compound & symmetry & system & theory & result & experimental value \\
\hline
Mo$_{2}$Nb & No. 164 & substitutional Hf impurity at the Nb site, 1/9 substitution & GGA-PBEsol & unit-cell edge length a 3.034 Å; lattice constant c 6.218 Å; avg. dopant–NN distance (12 neighbors) 2.923 Å; relative variation of the volume per atom 0.645 % & - \\
ZnCd$_{3}$S$_{4}$ & No. 215 & substitutional Li impurity at the Zn site, 1/4 substitution & r2SCAN meta-GGA & unit-cell edge length a 5.763 Å; avg. dopant–NN distance (4 neighbors) 2.429 Å; relative variation of the volume per atom 0.137 % & - \\
Ti$_{3}$HfSi$_{3}$Ge & No. 6 & substitutional Ta impurity at the Ti site (site 3 of 3), 1/12 substitution & r2SCAN meta-GGA & unit-cell edge length a 5.083 Å; unit cell dimension b 3.694 Å; lattice constant c 6.655 Å; avg. dopant–NN distance (7 neighbors) 2.697 Å; relative variation of the volume per atom 0.012 % & - \\
Mo$_{2}$ZrHfSi$_{2}$ & No. 26 & - & r2SCAN meta-GGA & unit-cell edge length a 3.506 Å; unit cell dimension b 8.197 Å; lattice constant c 6.955 Å & - \\
RbCaF3 & Pm-3m & K substituting for Rb, 1 in 7 & r2SCAN meta-GGA & unit-cell edge length a 4.454 Å; avg. dopant–NN distance (12 neighbors) 3.132 Å; relative variation of the volume per atom -0.322 % & - \\
1T-HfS$_{2}$ & - & substitutional N impurity at the S site, doped at 1 in 18, biaxially strained by -1% in the (0001) plane & PBE+D3(BJ) & unit-cell edge length a 3.569 Å; lattice constant c 5.673 Å; avg. dopant–NN distance (3 neighbors) 2.041 Å; relative variation of the volume per atom -1.816 % & - \\
MgZnSn2O6 & R3 & - & GGA-PBEsol & unit-cell edge length a 5.293 Å; lattice constant c 14.10 Å & - \\
WSi2 & C2 & - & GGA-PBE & unit-cell edge length a 13.84 Å; unit cell dimension b 7.992 Å; lattice constant c 8.092 Å & - \\
GaInSeTe & No. 160 & substitutional Hg impurity at the In site, -2.4% biaxial strain in the (0001) plane (indexed on the ordered cell), 25% Hg doping & PBE+D3(BJ) & unit-cell edge length a 3.962 Å; lattice constant c 24.45 Å; avg. dopant–NN distance (4 neighbors) 2.662 Å; relative variation of the volume per atom -2.929 % & - \\
jadeite (NaAlSi2O6) & C2/c & - & GGA-PBE & unit-cell edge length a 9.565 Å; unit cell dimension b 8.671 Å; lattice constant c 5.292 Å; density 3.212 g cm⁻³; nearest-neighbor distance averaged over all atoms 1.731 Å; cell angle beta (conventional cell) 107.8 ° & a = 9.428, b = 8.565, c = 5.226 Å (single crystal, single-crystal X-ray diffraction, on the paper's own axes), density = 3.32 g/cm³ (jadeite, specific gravity, approximate, natural gem material) \\
NiIr$_{2}$Si$_{6}$ & No. 12 & - & GGA-PBEsol & unit-cell edge length a 5.563 Å; unit cell dimension b 5.563 Å; lattice constant c 8.870 Å & - \\
GeSb$_{2}$Se$_{2}$Te$_{2}$ & No. 166 & - & r2SCAN meta-GGA & unit-cell edge length a 4.153 Å; lattice constant c 38.35 Å; density 6.340 g cm⁻³; nearest-neighbor distance averaged over all atoms 2.906 Å; minimum nearest-neighbour distance 2.813 Å & - \\
GeSSe & P2/m & - & PBE+D3(BJ) & unit-cell edge length a 5.879 Å; unit cell dimension b 3.507 Å; lattice constant c 6.074 Å; density 4.870 g cm⁻³; nearest-neighbor distance averaged over all atoms 2.474 Å; cell angle beta (conventional cell) 90.57 ° & GeSSe (β): density = 3.6 g/cm³ (after shock compression) \\
Mg$_{4}$BaSi$_{3}$ & No. 123 & - & GGA-PBEsol & unit-cell edge length a 4.577 Å; lattice constant c 8.539 Å & a = 4.612, c = 8.615 Å (293 K, diffraction) \\
YNaCs$_{2}$F$_{6}$ & No. 225 & - & GGA-PBE & unit-cell edge length a 9.203 Å & a = 9.056 Å (cubic elpasolite) \\
coloradoite (HgTe) & - & substitutional Zn impurity at the Hg site, 1/16 substitution & GGA-PBEsol & unit-cell edge length a 6.497 Å; avg. dopant–NN distance (4 neighbors) 2.658 Å; relative variation of the volume per atom -1.319 % & - \\
TiSiC$_{2}$ & No. 156 & - & GGA-PBEsol & unit-cell edge length a 3.175 Å; lattice constant c 15.89 Å & - \\
matlockite-type SrFCl & - & - & r2SCAN meta-GGA & unit-cell edge length a 4.127 Å; lattice constant c 6.981 Å & a = 4.126, c = 6.958 Å \\
Sr2HfZrO6 & I4/m & - & GGA-PBEsol & unit-cell edge length a 5.726 Å; lattice constant c 8.291 Å & - \\
AlZrN$_{2}$ & No. 164 & substitutional C impurity at the N site, dopant: C, 5.56% & GGA-PBE & unit-cell edge length a 3.032 Å; lattice constant c 5.381 Å; avg. dopant–NN distance (6 neighbors) 2.207 Å; relative variation of the volume per atom 0.847 % & - \\
MnTe & No. 164 & biaxially strained by -3% in the (0001) plane & GGA-PBE & unit-cell edge length a 3.964 Å; lattice constant c 6.631 Å & - \\
WNbS$_{4}$ & No. 187 & - & PBE+D3(BJ) & unit-cell edge length a 3.225 Å; lattice constant c 12.00 Å & - \\
Al5N2PAs2 & R3m & - & GGA-PBE & unit-cell edge length a 3.640 Å; lattice constant c 45.44 Å & - \\
Co$_{6}$WTa & No. 187 & - & GGA-PBEsol & unit-cell edge length a 5.069 Å; lattice constant c 4.066 Å & - \\